Simulation summary

When AuZr2 [I4/mmm] is calculated with GGA-PBE, the volumetric mass density is 9.860 g/cm3, the average nearest-neighbor distance is 2.997 Å, the unit-cell edge length a is 3.309 Å, the c lattice constant is 11.67 Å and the mean distance between the gold site and the 12 closest atoms is 3.101 Å. Experiment gives it a = 3.272, c = 11.5 Å (diffraction).
We ran SevenNet-0 (machine-learned potential) on EuPbSeTe [R3m] and found that its lowest ω_opt(Γ) (< 0 if imaginary) is 40.81 1/cm.
We ran GGA-PBEsol on Cs4BaBr6 [R-3c] (uniaxially strained by +3.6% along [11-20]) and found that its E_strain is 2.504 meV atom⁻¹ and its uniaxial stress (tension positive) is 0.526 GPa.
We ran PBE+D3(BJ) on ordered WS1.75Se0.25 [P3m1] ((0001) plane strained biaxially by +1.6%) (remark: without LO-TO splitting) and found that its top zone-centre optical mode is 427 1/cm.
We ran HSE06+D3(BJ) on InAlN2 [Cm] (+1.5% uniaxial strain along [100]) and found that its calculated direct gap Eg,dir is 2.547 eV. Experimentally, Al0.5In0.5N (alloy, wurtzite, P63mc) has an optical gap of 2.56 eV (film, sputtered on sapphire, degenerate n-type 10^20-10^21 cm-3, Burstein-Moss shifted).
We ran PET-OMAD-S (machine-learned potential) on ordered In0.75Al0.25N [C2/m] (uniaxially strained by +1% along [001]) and found that its volume is 11.6 Å3/atom.
We ran SevenNet-0 (machine-learned potential) on Sn2GeSi4 [R3m] ((0001) plane strained biaxially by +0.5%) and found that its E_strain is 0.305 meV atom⁻¹ and its direction-averaged in-plane stress σip (positive for tension) is 0.399 GPa.
We ran GGA-PBEsol on an atomically thin sheet of CuInS2 (remark: doubtful: it includes the strain energy of another functional's geometry) and found that its heat of formation is -0.24 eV per atom.
When M'-YTaO4 [P2/c] (+0.8% biaxial strain in the (001) plane) is calculated with GGA-PBE, the calculated direct gap Eg,dir is 4.373 eV. In the lab, unstrained YTaO4 (C2/c) shows a band gap of 5.0 eV (transmittance).
When Pb2BiTaO6 [P4/mmm] (constrained to the Ba2BiTaO6 lattice) is calculated with r²SCAN+rVV10 (remark: doubtful), the density of states within about 0.2 eV of the Fermi energy is 0.146 states/eV per atom.
We ran revPBE+D3 on BiSbSe2Te [R3m] ((0001) plane strained biaxially by +1.5%) and found that its calculated E_gap is 0.33 eV. When unstrained BiSbSe2Te (phase not stated) is measured, the band gap is 0.3 eV (single crystal, approximate, bulk gap of topological insulator).
When MoSi2-type Au2Al (pressurized to 16 GPa) is calculated with r²SCAN, the volume is 15.0 Å3/atom.
When TiWSi4 [F222] is calculated with GGA-PBEsol, the unit-cell edge length a is 4.654 Å, the b-axis lattice constant is 8.193 Å, the c lattice constant is 8.545 Å, the volumetric mass density is 7.014 g/cm3, the average nearest-neighbor distance is 2.508 Å and the shortest center-to-vertex distance in the Ti coordination polyhedron is 2.542 Å.
When LuIn2GaO6 [R3] is calculated with vdW-DF2, the average electron effective mass is 0.24 m0.
We ran SevenNet-l3i5 (machine-learned potential) on Pt3NiGe2Si2 [Pm] and found that its lowest ω_opt(Γ) (< 0 if imaginary) is 37.04 1/cm.
When CoAgCu2 [P6/mmm] is calculated with GGA-PBE, the unit-cell edge length a is 5.192 Å, the c lattice constant is 8.380 Å, the volumetric mass density is 7.484 g/cm3 and the average nearest-neighbor distance is 2.521 Å.
When NaInBr4 [P3m1] (-1.5% uniaxial strain along [11-20]) is calculated with optB88-vdW (remark: without LO-TO splitting), the top zone-centre optical mode is 174 1/cm.
When MnSeO4 [Cmcm] is calculated with LDA+U, the net spin moment is 0.83 μB per atom.
When ZnSiO3 [Ibam] ((001) plane strained biaxially by -1.5%) is calculated with MACE-MPA-0+D3(BJ) (machine-learned potential) (remark: doubtful: it relaxed to a cell whose proportions differ from the given one's by over 8%), the direction-averaged in-plane stress σip (positive for tension) is -1.688 GPa.
We ran rev-vdW-DF2 on WMoSeSTe2 [P3m1] ((0001) plane strained biaxially by +4.5%) and found that its unit-cell edge length a is 3.534 Å, its c lattice constant is 26.10 Å, its volumetric mass density is 7.600 g/cm3, its average nearest-neighbor distance is 2.606 Å, its shortest center-to-vertex distance in the Mo coordination polyhedron is 2.484 Å and its largest Mo–ligand distance in the first coordination shell is 2.751 Å.
When MgSiO3 [Cm] (pressurized to 10 GPa) is calculated with r²SCAN, the volume is 9.1 Å3/atom. Experimentally, MgSiO3 (Pbca) at ambient pressure has a volume of 10.42 Å³/atom (diffraction).
We ran GGA-PBEsol on Hg2Mg3S4Se [R3m] (-2% biaxial strain in the (0001) plane) and found that its unit-cell edge length a is 4.034 Å, its c lattice constant is 50.87 Å, its volumetric mass density is 4.735 g/cm3, its average nearest-neighbor distance is 2.478 Å, its shortest center-to-vertex distance in the Hg coordination polyhedron is 2.502 Å and its largest Hg–ligand distance in the first coordination shell is 2.607 Å.
We ran GGA-PBEsol on cubic CuRh2O4 and found that its volume is 10.9 Å3/atom. Experiment gives CuRh2O4 (I41/amd) a volume of 10.76 Å³/atom (295 K, diffraction).
We ran HSE06 on half-Heusler ErNiSb [F-43m] and found that its net spin moment is 1.00 μB per atom.